Simulation summary

Crystal  Symmetry  Case  Method  Remark  Result  measured
L12 Zn3Ti  No. 221  -  GGA-PBE  -  density of states within about 0.4 eV of the Fermi level 0.734 states/eV per atom  -
RuWO4  No. 113  neutral vacancy on the W sublattice, simulation box of 24 atoms  r2SCAN meta-GGA  -  density of states within about 0.4 eV of the Fermi level 0.335 states/eV per atom  -
MgZn7O8  Pm  H substituting for O (site 3 of 8), 1 in 16  GGA-PBEsol  -  theoretical widest gap near the Fermi level 1.403 eV; theoretical gap between filled and empty levels 0.000 eV  -
K2AlF5 (dipotassium pentafluoroaluminate)  No. 123  Hg atom occupying an Al lattice site, 1 of 4 replaced  GGA-PBEsol  -  lattice constant a 5.897 Å; lattice constant c 3.918 Å; mean distance from the doped site to its 6 nearest neighbours 2.155 Å; change in volume per atom 5.451 %  -
Al3Ga2As5(100) slab  No. 44  8.1 Å thick film  TPSS  doubtful: it includes the strain energy of another functional's geometry  surface energy 0.67 J/m²  -
Zn4MgO5(100) slab  No. 12  13.0 Å thick film  HSEsol  -  electron affinity 4.46 eV  Zn0.8Mg0.2O (P63mc): electron affinity = 3.7 eV (film, UPS and UV-vis Tauc gap)
C1b CoMnSb(110) slab  -  10.3 Å thick film  GGA-PBE  -  theoretical band gap 0.00 eV  -
AlCr2As(100) slab  No. 4  4.7 Å thick film  GGA-PBEsol  -  work function 4.41 eV  -
WSSe  No. 6  sheet, layer count 2  GGA-PBE  -  theoretical band gap 1.26 eV  WSSe (P3m1): optical gap = 1.9 eV (film, 1 layer, 0 K, photoluminescence)
AuCu3-type Sn3Y(111) slab  -  13.4 Å thick film  GGA-PBE  doubtful: it includes the strain energy of another functional's geometry  surface energy 0.39 J/m²  -
monoclinic KO3Cl(010) slab  No. 11  11.2 Å thick film  r2SCAN+rVV10  doubtful: it includes the strain energy of another functional's geometry  surface energy 0.32 J/m²  -
ZnSe (zinc(II) selenide)  -  -  GGA-PBE  doubtful  static permittivity 10.8  static permittivity = 8.66
V3Zr  No. 225  -  GGA-PBEsol  doubtful: it includes the strain energy of another functional's geometry  energy of mixing from V and Zr in the Im-3m structure 174.5 meV/atom  -
Hf3SiO8  No. 71  -  r2SCAN meta-GGA  -  density 8.469 g/cm³; mean distance to the nearest neighbour 1.911 Å; lattice constant a 6.195 Å; lattice constant b 6.582 Å; lattice constant c 6.652 Å; mean distance from Hf to its 6 nearest neighbours 2.079 Å  -
ZnMgSSe  No. 156  -  r2SCAN meta-GGA  doubtful: it includes the strain energy of another functional's geometry  energy of formation -1.24 eV per atom  -
TiSbSe2Te2  No. 6  -  SevenNet-l3i5 (machine-learned potential)  doubtful: it includes the strain energy of another functional's geometry  energy of formation -0.50 eV per atom  -
ZrBaTe6  No. 38  neutral vacancy on the Te sublattice (site 1 of 6), 32-site supercell, all Δμ = 0 relative to the elemental phases  PBE+D3(BJ)  -  defect formation energy 0.29 eV  -
1T-hafnium disulphide  No. 164  -  HSE03  -  theoretical band gap 1.46 eV  band gap = 1.99 eV (1T, CdI2-type, 300 K, optical absorption)
SiAs2O7  No. 176  -  GGA-PBE  -  volume 13.4 Å³ per atom  -
Ti2AgNaRb2O6  No. 5  -  GGA-PBEsol  -  mean electronic relative permittivity 4.008; long-wavelength refractive index (mean over directions) 2.002  -
HfZrO4 (hafnium zirconate)  No. 11  (001) face, 21.4 Å thick film  HSE06@PBE  doubtful: the cells may differ in a second way, such as a distortion that only some of them made, so their differences needn't come from the stated change  ionization potential 6.92 eV  -
Cu2ScN2Cl(11-20) slab  No. 187  9.5 Å thick film  GGA-PBEsol  -  work function 4.70 eV  -
NaNbCl6 (sodium hexachloroniobate(V))  No. 14  -  HSE06@PBE  -  theoretical band gap 3.87 eV  -
Hf3S4Se2  -  neutral Se on the S site (site 2 of 4) in a sheet, simulation box of 27 atoms  MS2  -  ionization potential 6.14 eV  -
GaAlSb2  No. 115  -  DFT-LDA  -  volume 28.1 Å³ per atom  -
A7 elemental antimony(11-20) slab  -  4.3 Å thick film  GGA-PBEsol  -  density of states within about 0.2 eV of the Fermi level 0.284 states/eV per atom  -
ZnCdSSe  No. 160  -  GGA-PBEsol  -  volume 23.4 Å³ per atom  -
HgZn2SeTe2  No. 156  neutral Cu at an interstitial site, 24-site supercell, all Δμ = 0 relative to the elemental phases  revPBE  doubtful: it includes the strain energy of another functional's geometry  defect formation energy 2.30 eV  -
TaTiSi2  No. 71  Zr atom occupying a Ti lattice site, 1 of 8 replaced  MACE-MPA-0 (machine-learned potential)  -  substitution energy 0.11 eV  -
Sc3In2N5  I4/mmm  (110) surface, 6.9 Å film  GGA-PBE  -  surface energy 0.93 J/m²  -
Al2ScLaO6(100) slab  No. 44  10.7 Å thick film  GGA-PBE  doubtful: the cells may differ in a second way, such as a distortion that only some of them made, so their differences needn't come from the stated change  electron affinity 2.09 eV  -
Al4Cu3(100) slab  No. 12  4.4 Å thick film  r2SCAN meta-GGA  -  density of states within about 0.2 eV of the Fermi level 0.333 states/eV per atom  -